Formula	Symmetry	System	Theory	Theoretical energy gap [eV]	expt.
BaPbTi₂O₆	P4mm	-	HSE03	2.92	-
rock-salt AgCl	Fm-3m	+3% biaxial strain in the (110) plane, other dimensions held	PBEsol	0.66	unstrained AgCl (Fm-3m): band gap 3.2 eV (indirect)
LuVO₄	P2₁	lattice fixed to that of LuNbO₄	SCAN	2.20	unstrained LuVO4 (I41/amd): band gap 3.87 eV (luminescence excitation spectra)
Sr₄Bi₂O	I4/mmm	-	HSE06@PBE	1.57	-
high quartz (SiO₂)	-	-	PBE+D2	5.57	SiO2 (phase not stated): band gap 9.0 eV (indirect)
monoclinic HfO₂	-	-	HSE03	5.42	band gap 5.8 eV (monoclinic)
Sn5O6	P21/c	-	HSE06@PBE	2.22	-
TiSiO₄	Cmmm	-	GW (G0W0 from PBE)	2.79	-